{"compound": "Na4PtO4", "space_group": "I4/m, no. 87", "method": "GGA-PBEsol", "remark": "doubtful: a missing or small moment may come from starting with too little spin, or none", "mean bond length at the Pt site for 4-fold coordination [Å]": 1.939}
{"compound": "Zn6SeTe5", "space_group": "P3m1, no. 156", "system": "neutral Te vacancy defect (site 4 of 5), 36-atom cell", "method": "GGA-PBEsol", "calculated largest gap near EF [eV]": 0.687, "calculated energy separation between the highest filled and lowest empty states [eV]": 0.687}
{"compound": "Cd3Hg2Te5(100) surface", "space_group": "I-4m2, no. 119", "system": "9.2 Å film", "method": "GGA-PBEsol", "IP [eV]": 5.10}
{"compound": "WMoSeTe3", "space_group": "P3m1, no. 156", "system": "neutral Se on the Mo site, 24-atom cell", "method": "rev-vdW-DF2", "remark": "doubtful", "net spin magnetisation per cell [Bohr magnetons]": 0.219, "maximum atom-resolved spin moment [Bohr magnetons]": 0.024}
{"compound": "Hf4CN2", "space_group": "Cmme, no. 67", "system": "neutral Hf vacancy defect (next to 4 N), 28-atom cell, from the pure elements", "method": "GGA-PBE", "remark": "doubtful: it includes the strain energy of another functional's geometry", "formation energy [eV]": 2.32}
{"compound": "MgGeN2", "space_group": "P3m1, no. 156", "experimental value": "MgGeN2 (Pna21): band gap = 4.28 eV (film, optical transmittance)", "method": "PBE+D3", "calculated E_gap [eV]": 0.26}
{"compound": "TaNb2HfC3(11-20) surface", "space_group": "R3m, no. 160", "system": "4.8 Å film", "method": "GGA-PBE", "electron work function [eV]": 3.64}
{"compound": "MgZn2O3", "space_group": "P3m1, no. 156", "system": "neutral O vacancy defect (site 6 of 6), 48-atom cell, from the pure elements", "method": "PBE+D3", "remark": "doubtful: it includes the strain energy of another functional's geometry", "formation energy [eV]": 4.36}